DFT results

zirconium niobium fluoride (ZrNbF₈) (Cmmm); r2SCAN; largest atomic moment: 0.43 μB; magnetisation: 0.00 T; lead of parallel spins over the best other order: -9 meV per magnetic atom
francium indium chromium chloride (Fr₄InCrCl₈) (Cmmm); r2SCAN+U; density: 4.42 g/cm³; energy above competing phases: 32 meV/atom
Ni3Ga (Pm-3m); r2SCAN+rVV10; largest atomic moment: 0.37 μB; magnetisation: 0.25 T; size of the spin polarisation at Fermi level: 59 %; lead of parallel spins over the best other order: 29 meV per magnetic atom [expt.: Ni3Ga (Pm-3m): saturation moment per atom = 0.029 μB (doped with 0.1 at.% Fe; printed per Fe atom, magnetization)]
beta-W-type InNb₃; PBE; calculated band gap: 0.0 eV [expt.: band gap = 0 eV (a metal, no gap)]
NaMnWBr6 (P312); r2SCAN+U; net magnetic moment: 0.0 μB per atom
platinum cobalt silicide (Pt₂CoSi) (Fmmm); r2SCAN; net magnetic moment: 0.0 μB per atom
Mg₂KPCl₂ (P3̄m1); r2SCAN+rVV10; net magnetic moment: 0.0 μB per atom
RhB (P63/mmc); r2SCAN; volume: 10 Å³ per atom
yttrium manganese gallium germanide (Y₂Mn₂GaGe₃) (I4̄m2); r2SCAN; net magnetic moment: 0.0 μB per atom
strontium aluminum tantalum oxide (SrAlTaO₅) (C2/c); HSE06; calculated band gap: 5.5 eV
CsYS4 (P4/nbm); r2SCAN+rVV10; density: 3.84 g/cm³; energy above competing phases: 2 meV/atom; cohesive energy: 4.38 eV/atom
lutetium cadmium selenide (Lu₂CdSe₄) (Fd3̄m); HSE06+D3; calculated band gap: 1.5 eV
potassium silver vanadium sulfide (KAg₂VS₄) (I4̄2m); r2SCAN+rVV10, from the elastic constants; longitudinal sound speed of a polycrystal: 3.85 km/s; shear sound speed of a polycrystal: 1.73 km/s; Debye temperature from the elastic constants: 200 K
potassium technetium arsenide (KTcAs) (P4/nmm); r2SCAN; largest atomic moment: 0.61 μB; magnetisation: 0.11 T; size of the spin polarisation at Fermi level: 32 %; lead of parallel spins over the best other order: 14 meV per magnetic atom
manganese gallium oxide (Mn₂Ga₂O₇) (Fd3̄m); r2SCAN; formation energy: -1.8 eV per atom
CoSiTe (P2₁/c); r2SCAN; bulk modulus: 120 GPa
LuCuMgTe3 (R3m); r2SCAN; net magnetic moment: 0.0 μB per atom
K3Mg2Cr2F12 (C2/c); r2SCAN+U; formation energy: -3.3 eV per atom
calcium iron titanium oxide (Ca₂FeTiO₆) (P2₁/c); PBE; net magnetic moment: 0.2 μB per atom
Mg₂GeTeBr₄ (R3̄m); r2SCAN+rVV10; volume: 27 Å³ per atom
Pd3AsSe5 (P31m); r2SCAN; density: 7.30 g/cm³; energy above competing phases: 57 meV/atom; cohesive energy: 3.38 eV/atom; states at Fermi level: 0.24 per eV per atom
ytterbium rhenium boride (YbReB₄) (Cmmm); r2SCAN; net magnetic moment: 0.0 μB per atom
GeSi₂O₆ (I4̄2d); r2SCAN; volume: 15 Å³ per atom
hafnium tin oxide (HfSnO₄) (Cmmm); HSE06; calculated band gap: 4.2 eV
Mn₅P₂Se₂ (Pccm); r2SCAN; largest atomic moment: 3.94 μB; magnetisation: 0.00 T; lead of parallel spins over the best other order: -499.4 meV per magnetic atom
cesium lithium iron fluoride (CsLi₂FeF₆) (Immm); r2SCAN+U; calculated least direct gap: 4.18 eV
CrNaB₂O₅ (P1̄); r2SCAN+U; volume: 10 Å³ per atom
thorium iridium silicide (ThIr₃Si₂) (Imma); r2SCAN; volume: 16 Å³ per atom
Ta₂Ni₂Os intermetallic (I4/mmm); r2SCAN; shear modulus: 106 GPa; Young's modulus: 282 GPa
Sr2CeO4 (Pbam); DD-r2SCANH with spin-orbit coupling; calculated band gap: 5.0 eV
Ta₆MnNi₂ intermetallic (I4/mcm); r2SCAN; shear modulus: 73.4 GPa; Young's modulus: 197 GPa
Hg₂Te₂O₇ (Imm2); r2SCANh; calculated band gap: 1.3 eV